{"formula": "Hf3MoN2", "sg": "Amm2", "case": "+3.6% uniaxial strain along [001], other dimensions held", "xc": "PET-OMat-S (machine-learned potential)", "total energy per atom referenced to zero strain [meV/atom]": 19.87, "longitudinal stress in uniaxial tension (+) or compression (−) [GPa]": 10.47}
{"formula": "MoSSe", "case": "sheet", "xc": "GGA-PBEsol", "length of lattice vector a [Å]": 3.203, "mean nearest-neighbour distance [Å]": 2.435, "height difference Δz between the highest and lowest atoms [Å]": 3.224}
{"formula": "cubic spinel cadmium indium oxide", "xc": "GGA-PBE", "electron effective mass m* [m_0]": 0.16}
{"formula": "Ge2Si3", "sg": "R3m", "case": "+1.2% shear strain between [11-20] and [0001]", "xc": "Tersoff (force field)", "total energy per atom referenced to zero strain [meV/atom]": 0.472, "τ_shear [GPa]": 0.600}
{"formula": "dinickel germanide", "sg": "Pnma", "case": "-2% biaxial strain in the (100) plane", "xc": "GGA-PBE", "maximum first-shell bond length around germanium [Å]": 2.969, "lattice strain Δd/d0 of the (100) planes [%]": 3.103}
{"formula": "Ge5SiN8", "sg": "I-4", "case": "+2.25% shear strain between [100] and [001]", "xc": "GGA-PBE", "remark": "without LO-TO splitting", "highest phonon wavenumber at q = 0 (without LO–TO splitting) [cm-1]": 847}
{"formula": "WZ indium monophosphide", "xc": "PET-MAD-S 1.6 (machine-learned potential)", "volume [A^3/atom]": 25.7, "expt.": "InP (F-43m): volume = 25.27 Å³/atom (diffraction)"}
{"formula": "ordered NbAs0.25P0.75", "sg": "Pmm2", "case": "-2% biaxial strain in the (001) plane", "xc": "r²SCAN", "maximum first-shell bond length around niobium [Å]": 2.608, "lattice strain Δd/d0 of the (001) planes [%]": 1.929}